Computed values

formula  space group  system  functional  result  measured
Sr3PbCu2O6  P1  Cm order  GGA-PBEsol  a 5.258 Å; cell parameter along the b axis 5.258 Å; lattice parameter c 6.796 Å; theoretical density 6.686 g/cm^3; average nearest-neighbor distance ⟨d_NN⟩ 2.119 Å  -
ordered Ga2S2Se0.5Te0.5  C2/m  at 12 GPa  GGA-PBEsol  a 9.665 Å; cell parameter along the b axis 4.149 Å; lattice parameter c 9.661 Å; theoretical density 6.068 g/cm^3; average nearest-neighbor distance ⟨d_NN⟩ 2.469 Å; smallest first-neighbour distance of selenium 2.683 Å  -
BaSrIrMg  R3m  -  r²SCAN  a 4.549 Å; lattice parameter c 25.09 Å; theoretical density 4.891 g/cm^3; average nearest-neighbor distance ⟨d_NN⟩ 2.975 Å; smallest first-neighbour distance of barium 3.373 Å; distance from barium to the furthest atom in its first coordination sphere 3.399 Å  -
K4Ag3AuZr2S8  C2  +1.6% uniaxial strain along [001]  GGA-PBEsol  a 11.82 Å; cell parameter along the b axis 11.87 Å; lattice parameter c 7.233 Å; theoretical density 4.047 g/cm^3; average nearest-neighbor distance ⟨d_NN⟩ 2.660 Å; smallest first-neighbour distance of sulfur 2.417 Å  -
GaB4P5  R3m  -  r²SCAN  a 3.319 Å; lattice parameter c 41.40 Å; theoretical density 3.379 g/cm^3; average nearest-neighbor distance ⟨d_NN⟩ 1.993 Å  -
NbSn2  Fddd  -  r²SCAN  a 5.702 Å; cell parameter along the b axis 9.869 Å; lattice parameter c 19.21 Å; theoretical density 8.119 g/cm^3; average nearest-neighbor distance ⟨d_NN⟩ 2.890 Å; minimum Sn–neighbor distance d_min 2.870 Å  a = 5.648, b = 9.86, c = 19.127 Å (diffraction, on the paper's own axes), density = 8.08 g/cm³
Zr2InN MAX phase  -  -0.8% biaxial strain in the (0001) plane  r²SCAN  a 3.267 Å; lattice parameter c 14.99 Å; theoretical density 7.460 g/cm^3; average nearest-neighbor distance ⟨d_NN⟩ 2.482 Å; smallest first-neighbour distance of nitrogen 2.268 Å; distance from nitrogen to the furthest atom in its first coordination sphere 2.268 Å  unstrained Zr2InN (MAX phase, P63/mmc): a = 3.27, c = 14.83 Å; unstrained Zr2InN (hexagonal, P63/mmc): density = 7.53 g/cm³ (X-ray density)
In8As7Sb  P-4m2  -  r²SCAN  a 8.728 Å; lattice parameter c 6.158 Å; theoretical density 5.538 g/cm^3; average nearest-neighbor distance ⟨d_NN⟩ 2.656 Å  -
Sr3Ge2O7  I4/mmm  -3% uniaxial strain along [110]  r²SCAN  a 3.776 Å; lattice parameter c 20.19 Å; theoretical density 6.004 g/cm^3; average nearest-neighbor distance ⟨d_NN⟩ 2.063 Å; smallest first-neighbour distance of oxygen 1.888 Å; distance from oxygen to the furthest atom in its first coordination sphere 1.937 Å  -
Ag2Zn3Al3  R32  -  r²SCAN  a 7.093 Å; lattice parameter c 8.692 Å; theoretical density 6.482 g/cm^3; average nearest-neighbor distance ⟨d_NN⟩ 2.580 Å  -
MgHgZn2Te4  R3m  -  HSE  a 4.469 Å; lattice parameter c 44.03 Å; theoretical density 5.665 g/cm^3; average nearest-neighbor distance ⟨d_NN⟩ 2.716 Å  -
ordered Hf0.5Zr0.5I2Cl  C2  -2% biaxial strain in the (001) plane  r2SCAN+D3(BJ)  a 7.139 Å; cell parameter along the b axis 12.15 Å; lattice parameter c 6.305 Å; theoretical density 5.152 g/cm^3; average nearest-neighbor distance ⟨d_NN⟩ 2.703 Å; smallest first-neighbour distance of hafnium 2.516 Å  -
Ba3CaAg4Se2Te2F4  I4mm  +1.6% biaxial strain in the (001) plane  HSE  a 6.303 Å; lattice parameter c 18.73 Å; theoretical density 6.126 g/cm^3; average nearest-neighbor distance ⟨d_NN⟩ 2.639 Å; smallest first-neighbour distance of silver 2.776 Å; distance from silver to the furthest atom in its first coordination sphere 3.223 Å  -
Fe6GaSi  P-6m2  -  GGA-PBEsol  a 5.027 Å; lattice parameter c 4.091 Å; theoretical density 8.031 g/cm^3; average nearest-neighbor distance ⟨d_NN⟩ 2.469 Å  -
YAuO2  P63/mmc  +1% biaxial strain in the (0001) plane  GGA-PBEsol  a 3.569 Å; lattice parameter c 11.88 Å; theoretical density 8.058 g/cm^3; average nearest-neighbor distance ⟨d_NN⟩ 2.072 Å; smallest first-neighbour distance of gold 2.004 Å; distance from gold to the furthest atom in its first coordination sphere 2.004 Å  -
Bi8Te3  R-3m  -1% biaxial strain in the (0001) plane  r²SCAN  a 4.455 Å; lattice parameter c 69.10 Å; theoretical density 8.619 g/cm^3; average nearest-neighbor distance ⟨d_NN⟩ 3.082 Å; smallest first-neighbour distance of bismuth 3.048 Å; distance from bismuth to the furthest atom in its first coordination sphere 3.272 Å  -
AlSeCl  Pmmn  at 1.5 GPa  HSE06+D3  a 3.447 Å; cell parameter along the b axis 5.103 Å; lattice parameter c 7.079 Å; theoretical density 3.771 g/cm^3; average nearest-neighbor distance ⟨d_NN⟩ 2.387 Å; smallest first-neighbour distance of chlorine 2.345 Å  AlSeCl (monoclinic, P21/m) at ambient pressure: density = 2.43 g/cm³
LaPt2Ge2  P4/nmm  -  r²SCAN  a 4.413 Å; lattice parameter c 9.989 Å; theoretical density 11.51 g/cm^3; average nearest-neighbor distance ⟨d_NN⟩ 2.672 Å  -
TaW3S4Se4  Imm2  -2.4% biaxial strain in the (010) plane  r2SCAN+D3(BJ)  a 3.195 Å; cell parameter along the b axis 25.67 Å; lattice parameter c 5.527 Å; theoretical density 8.622 g/cm^3; average nearest-neighbor distance ⟨d_NN⟩ 2.441 Å; smallest first-neighbour distance of sulfur 2.392 Å  -
Fe6CoSi  P4/mmm  -  GGA-PBEsol  a 3.941 Å; lattice parameter c 5.548 Å; theoretical density 8.134 g/cm^3; average nearest-neighbor distance ⟨d_NN⟩ 2.410 Å; smallest first-neighbour distance of silicon 2.409 Å; distance from silicon to the furthest atom in its first coordination sphere 2.409 Å  -
Sn (tin)  Cmcm  +1.5% biaxial strain in the (001) plane  r²SCAN  a 4.711 Å; cell parameter along the b axis 13.10 Å; lattice parameter c 15.14 Å; theoretical density 5.064 g/cm^3; average nearest-neighbor distance ⟨d_NN⟩ 2.853 Å; smallest first-neighbour distance of tin 2.839 Å  unstrained Sn (white tin (β, body-centred tetragonal), I41/amd): density = 7.3 g/cm³
CuGePS  R3m  -  r²SCAN  a 3.747 Å; lattice parameter c 18.46 Å; theoretical density 4.420 g/cm^3; average nearest-neighbor distance ⟨d_NN⟩ 2.215 Å; smallest first-neighbour distance of sulfur 2.210 Å; distance from sulfur to the furthest atom in its first coordination sphere 2.284 Å  -
C16H10HgN4O2  P-1  at 1.5 GPa  r2SCAN+D3(BJ)  a 4.519 Å; cell parameter along the b axis 7.014 Å; lattice parameter c 10.67 Å; theoretical density 2.613 g/cm^3; average nearest-neighbor distance ⟨d_NN⟩ 1.196 Å; smallest first-neighbour distance of carbon 1.080 Å  C16H10HgN4O2 (P-1): a = 4.555, b = 7.537, c = 10.635 Å (single crystal, 85 K, single-crystal X-ray diffraction, on the paper's own axes)
ScGeSbSe4  R3m  +0.8% biaxial strain in the (0001) plane  r2SCAN+rVV10  a 3.932 Å; lattice parameter c 39.65 Å; theoretical density 5.210 g/cm^3; average nearest-neighbor distance ⟨d_NN⟩ 2.695 Å; smallest first-neighbour distance of antimony 2.747 Å; distance from antimony to the furthest atom in its first coordination sphere 3.073 Å  -